DFT results

- BiAgO$_2$ (space group C2/m), -1.2% uniaxial strain parallel to [001]: LDA volume 17 Å³ per atom
- Li2CaSiO4 (space group I-42m), at 10 GPa: PBEsol volume 9 Å³ per atom; vs lab value: Li2CaSiO4 (I-42m) at ambient pressure: volume = 10.33 Å³/atom (diffraction)
- Y2TaNbO8 (space group Immm): PET-OMat-S (machine-learned potential) volume 14 Å³ per atom
- BaSrTi2O6 (space group Pm), -0.8% biaxial strain in the (100) plane: rigid-ion Morse (force field) (remark: doubtful) volume 12 Å³ per atom
- Cu$_3$Rh (space group Cmmm), under biaxial strain of -1.5% in the (001) plane: PBE volume 12 Å³ per atom
- PbCaTe$_2$ (space group P4/mmm), under biaxial strain of +2.4% in the (001) plane: PBE volume 36 Å³ per atom
- K3NaCr2O8 (space group P-3m1), -3% uniaxial strain along [0001]: SevenNet-l3i5 (machine-learned potential) volume 17 Å³ per atom; vs lab value: unstrained K3NaCr2O8 (P-3m1): volume = 15.97 Å³/atom (diffraction)
- ordered SrTi$_{0.5}$Zr$_{0.5}$O$_3$ (space group P4mm): LDA volume 13 Å³ per atom
- ScGaAl2P4 (space group P4/mmm): GFN1-xTB (tight binding) volume 17 Å³ per atom
- ordered In$_{0.5}$Ga$_{0.5}$Se (space group P6$_3$mc): vdW-DF-cx volume 27 Å³ per atom
- MgGa2O4 (space group I4/mmm): r2SCAN volume 10 Å³ per atom
- θ-Al$_2$O$_3$, under biaxial strain of +1.5% in the (001) plane: PET-OMat-S (machine-learned potential) volume 10 Å³ per atom; vs lab value: unstrained Al2O3 (C2/m): volume = 9.37 Å³/atom (diffraction)
- NiAuPd2In2 (space group P3m1): PBEsol volume 16 Å³ per atom
- CaCdO2 (space group P4/mmm), +1.2% biaxial strain in the (001) plane: PET-OMAD-S (machine-learned potential) volume 13 Å³ per atom
- cubic perovskite TaKO$_3$, under biaxial strain of +0.8% in the (001) plane: MACE-MPA-0 (machine-learned potential) volume 13 Å³ per atom; vs lab value: unstrained TaKO3 (Pm-3m): volume = 12.69 Å³/atom (298 K, diffraction)
- marcasite FeTe$_2$, -1% uniaxial strain parallel to [010]: PBE volume 21 Å³ per atom; vs lab value: unstrained FeTe2 (Pnnm): volume = 21.44 Å³/atom (diffraction)
- Sc6Fe16Ge7 (space group Fm-3m): PBE volume 14 Å³ per atom
- ordered Ga$_{0.5}$Al$_{0.5}$N (space group Pmc2$_1$), -1% uniaxial strain parallel to [010]: CHGNet 0.3.0 (machine-learned potential) volume 11 Å³ per atom
- ordered WS$_{1.25}$Se$_{0.75}$ (space group P3m1), under biaxial strain of -1% in the (0001) plane: GFN1-xTB (tight binding) volume 17 Å³ per atom
- Pb$_8$C$_5$Ge$_3$ (space group Pm), under 10 GPa pressure: LDA volume 18 Å³ per atom
- HfCs$_2$PCl (space group P$\bar{6}$m2): LDA volume 36 Å³ per atom
- BiKO$_2$ (space group R$\bar{3}$m): PBEsol volume 17 Å³ per atom; vs lab value: BiKO2 (C2/c): volume = 18.92 Å³/atom (diffraction)
- ordered Cd$_{0.5}$Zn$_{0.5}$WO$_4$ (space group P2), under biaxial strain of -3% in the (010) plane: PBEsol volume 12 Å³ per atom
- graphite (C) (space group P6$_3$/mmc): GFN1-xTB (tight binding) volume 9 Å³ per atom; vs lab value: volume = 8.82 Å³/atom (diffraction)
- PbInCo$_3$S$_2$ (space group R$\bar{3}$m): PBEsol volume 16 Å³ per atom
- SnSi4Ge5 (space group Cm), +0.8% uniaxial strain along [001]: PBEsol volume 23 Å³ per atom
- HfLi$_2$O$_3$ (space group Immm): PBEsol volume 10 Å³ per atom
- PbBaOS (space group R3m), +2% uniaxial strain parallel to [0001]: MACE-MPA-0 (machine-learned potential) volume 25 Å³ per atom
- Zn$_5$MgO$_6$ (space group C222), -3% uniaxial strain parallel to [001]: SevenNet-0 (machine-learned potential) volume 12 Å³ per atom
- NiPdPt$_2$Si$_4$ (space group Pm), under biaxial strain of -1.5% in the (001) plane: PBEsol volume 14 Å³ per atom
- L12 Pt$_3$Pd: EAM (force field) volume 15 Å³ per atom
- Si3C2Ge (space group Cm), +1.5% biaxial strain in the (001) plane: PBEsol volume 13 Å³ per atom